Simulation summary

MgLaCu2Zn2 in P-3m1 (on the lattice of MgLaAu2Zn2) was studied in r2SCAN (remark: without LO-TO splitting), where its highest Γ-point phonon frequency equals 208 cm-1.
Within PET-OMAD-S (machine-learned potential), CdInPS in R3m (remark: without LO-TO splitting) is found to have a highest Γ-point phonon frequency of 312 cm-1.
ordered Cd0.4Hg0.6Te in R3m was studied in r2SCAN (remark: without LO-TO splitting), where its highest Γ-point phonon frequency equals 151 cm-1.
RuPtP in F-43m was studied in BLYP, where its single-crystal elastic constant C44 equals 30.36 GPa, its Voigt-Reuss-Hill Poisson ratio ν_VRH equals 0.356, its isotropic aggregate VP equals 4.776 km s⁻¹, its speed of sound (shear waves, polycrystal) equals 2.258 km s⁻¹ and its θD from the mean sound velocity equals 301.9 K.
alpha-CdSO4 was studied in optB86b-vdW, where its calculated minimum vertical band gap equals 3.487 eV.
MoN2 in P-6m2 (at 10 GPa) was studied in r2SCAN, where its mean atomic volume equals 9.2 A^3/atom.
CdHe2TiF6 in Fm-3m was studied in PBEsol, where its mean atomic volume equals 13.7 A^3/atom.
Within PET-MAD-S 1.6 (machine-learned potential), CuPb2As3 in Cc is found to have a min. optical phonon freq. at Γ (imag. as negative) of 37.14 cm-1.
Within r2SCAN+SOC, A15 V3Ir in Pm-3n (+3% uniaxial strain along [001]) is found to have a mean atomic volume of 13.7 A^3/atom. When unstrained V3Ir (Pm-3n) is measured, the volume is 13.70 Å³/atom (diffraction).
In4NPAs2 in P3m1 (+1.5% biaxial strain in the (10-10) plane) was studied in SevenNet-0 (machine-learned potential), where its E_strained − E_unstrained equals 2.536 meV per atom and its average in-plane stress (tensile positive) equals 1.093 GPa.
Ba3Bi2O5Se in P4/mmm (on the lattice of Ba3In2O5Se) was studied in rMGGAC, where its calculated VBM–CBM gap equals 0.42 eV.
Within PBEsol, SrYScTe4 in P2/m is found to have a mean atomic volume of 34.6 A^3/atom.